Computed values

PbGe2SiO8 in P2, no. 3 by SevenNet-l3i5 (machine-learned potential) → shear modulus (VRH average) 65.22 GPa, E_VRH 173.3 GPa, νH 0.329, aggregate compressional wave velocity VP 6.093 km/s, polycrystalline shear wave velocity 3.079 km/s, elastic-constant Debye temperature TD 473.4 K
BN in P-6m2, no. 187 by vdW-DF-cx → shear modulus (VRH average) 102.2 GPa, E_VRH 250.5 GPa, elastic stiffness c11 923.9 GPa, elastic stiffness c12 225.6 GPa, elastic stiffness c13 -1.81 GPa; vs measured: BN (hexagonal, P63/mmc): Young's modulus 85.91 GPa (ceramic, 296 K, hot-pressed, anisotropic, parallel direction); BN (zincblende, F-43m): shear modulus 410 GPa (ceramic, resonance ultrasound spectroscopy with micromechanics correction)
In2AsSb in P-4m2, no. 115 by PBEsol (remark: doubtful) → shear modulus (VRH average) 21.25 GPa, E_VRH 55.80 GPa, elastic stiffness c11 79.89 GPa, elastic stiffness c12 30.06 GPa, elastic stiffness c13 39.16 GPa, elastic stiffness c33 70.65 GPa
Sc2GeSiO7 in Cm by SevenNet-l3i5 (machine-learned potential) → shear modulus (VRH average) 59.58 GPa, E_VRH 157.5 GPa, νH 0.322, aggregate compressional wave velocity VP 7.819 km/s, polycrystalline shear wave velocity 4.009 km/s, elastic-constant Debye temperature TD 578.8 K
Cd2ZnS3 in I-4m2, no. 119 by SevenNet-l3i5 (machine-learned potential) → shear modulus (VRH average) 17.98 GPa, E_VRH 48.95 GPa, elastic stiffness c11 87.70 GPa, elastic stiffness c12 34.80 GPa, elastic stiffness c13 51.96 GPa, elastic stiffness c33 77.13 GPa
InGaAlAs3 in Imm2, no. 44 by PET-OMat-S (machine-learned potential) → shear modulus (VRH average) 32.61 GPa, E_VRH 82.28 GPa, νH 0.262, Vickers hardness (empirical model) 4.924 GPa, aggregate compressional wave velocity VP 4.622 km/s, polycrystalline shear wave velocity 2.627 km/s
Zn2SSe in P3m1, no. 156 by PBE → shear modulus (VRH average) 29.29 GPa, E_VRH 76.01 GPa, elastic stiffness c11 104.2 GPa, elastic stiffness c12 46.39 GPa, elastic stiffness c13 34.82 GPa
rock-salt SnS in Fm-3m by SCAN → shear modulus (VRH average) 33.88 GPa, E_VRH 85.27 GPa, elastic stiffness c11 144.5 GPa, elastic stiffness c12 15.97 GPa, elastic stiffness c44 21.43 GPa, νH 0.258; vs measured: SnS (Pnma): shear modulus 23.11 GPa (polycrystal, 97% dense, ultrasonic speeds), Young's modulus 39.6 GPa (ultrasonic pulse echo), Poisson's ratio 0.251 (polycrystal, 97% dense, ultrasonic longitudinal and transverse speeds)